DFT results

HSE run on monoclinic Ba3NbCuAs4 (barium niobium copper arsenide) [#11] finished: computed smallest direct band-gap energy Eg,dir = 1.34 eV, density ρ = 5.21 g/cc, ΔE vs. competing phases = 45 meV per atom
r²SCAN run on NaS [Pmm2] finished: computed smallest direct band-gap energy Eg,dir = 1.34 eV
r²SCAN run on hexagonal BN [#187] finished: computed smallest direct band-gap energy Eg,dir = 5.17 eV [observed: BN (hexagonal (layered), P63/mmc): smallest direct gap 6.42 eV (film, 300 K, photocurrent excitation spectroscopy)]
HSE run on InBF4 [I41/amd] finished: computed smallest direct band-gap energy Eg,dir = 5.47 eV
r²SCAN+D4 run on monoclinic AsIO2F4 [#5] finished: computed smallest direct band-gap energy Eg,dir = 2.81 eV
HSE run on orthorhombic Cs2NiTe4 (cesium nickel telluride) [#63] finished: computed smallest direct band-gap energy Eg,dir = 1.29 eV
r²SCAN run on monoclinic CsGaO2 (cesium gallium oxide) [#8] finished: computed smallest direct band-gap energy Eg,dir = 2.91 eV
HSE run on rhombohedral Zn3ScAlO6 (zinc scandium aluminum oxide) [#160] finished: computed smallest direct band-gap energy Eg,dir = 3.90 eV
HSE run on orthorhombic IrPSe [#31] finished: computed smallest direct band-gap energy Eg,dir = 2.62 eV
HSE run on rhombohedral CdGaSbTe [#160] finished: computed smallest direct band-gap energy Eg,dir = 0.69 eV
HSE run on triclinic NbSeS2 [#2] finished: computed smallest direct band-gap energy Eg,dir = 0.85 eV
HSE run on YBiF6 [Amm2] finished: computed smallest direct band-gap energy Eg,dir = 6.48 eV, computed Eg (with SOC) = 5.44 eV
HSE run on Li2CaPbF6 [Fm-3m] finished: computed smallest direct band-gap energy Eg,dir = 6.54 eV, computed Eg (with SOC) = 5.79 eV, density ρ = 5.62 g/cc, ΔE vs. competing phases = 128 meV per atom
HSE run on orthorhombic BeTiO3 (beryllium titanium oxide) [#38] finished: computed smallest direct band-gap energy Eg,dir = 4.29 eV
HSE run on O-form P2O5 finished: computed smallest direct band-gap energy Eg,dir = 7.67 eV
HSE run on Cs3Pb2F7 [C2/c] finished: computed smallest direct band-gap energy Eg,dir = 4.71 eV, computed Eg (with SOC) = 3.94 eV
r²SCAN run on orthorhombic K2CuInP2 (potassium copper indium phosphide) [#72] finished: computed smallest direct band-gap energy Eg,dir = 0.54 eV
HSE run on orthorhombic Cs2TeSe2 [#44] finished: computed smallest direct band-gap energy Eg,dir = 1.47 eV
HSE run on HoCu3Cl6 [P31m] (remark: 4f levels left out) finished: computed smallest direct band-gap energy Eg,dir = 4.23 eV
r²SCAN run on rhombohedral Zn2In(BO3)Br2 [#155] finished: computed smallest direct band-gap energy Eg,dir = 3.74 eV
HSE run on monoclinic SbPSe3 [#9] finished: computed smallest direct band-gap energy Eg,dir = 1.71 eV
HSE run on CuSiBO4 [I-4] finished: computed smallest direct band-gap energy Eg,dir = 3.91 eV
HSE run on rhombohedral Sr4Se3S [#166] finished: computed smallest direct band-gap energy Eg,dir = 3.70 eV
HSE run on rhombohedral TiP2S6 [#146] finished: computed smallest direct band-gap energy Eg,dir = 2.21 eV
HSE run on trigonal Tl2(C3H6)(B12H12) [#143] finished: computed smallest direct band-gap energy Eg,dir = 5.56 eV
r²SCAN run on monoclinic K2Be2TeS4 [#12] finished: computed smallest direct band-gap energy Eg,dir = 2.03 eV
HSE run on hexagonal NaY3SiS7 [#173] finished: computed smallest direct band-gap energy Eg,dir = 3.35 eV
r²SCAN+rVV10 run on Sr2SnSe3 [Imm2] finished: computed smallest direct band-gap energy Eg,dir = 2.03 eV
HSE run on cubic Tl2PdCl6 (thallium palladium chloride) [#225] finished: computed smallest direct band-gap energy Eg,dir = 1.71 eV
HSE run on triclinic Li4TeO5 [#2] finished: computed smallest direct band-gap energy Eg,dir = 5.22 eV, computed Eg (with SOC) = 5.07 eV, density ρ = 4.28 g/cc, ΔE vs. competing phases = -34 meV per atom
HSE run on rhombohedral KSrBr3 (potassium strontium bromide) [#148] finished: computed smallest direct band-gap energy Eg,dir = 5.81 eV
HSE run on tetragonal SrHCl [#129] finished: computed smallest direct band-gap energy Eg,dir = 5.05 eV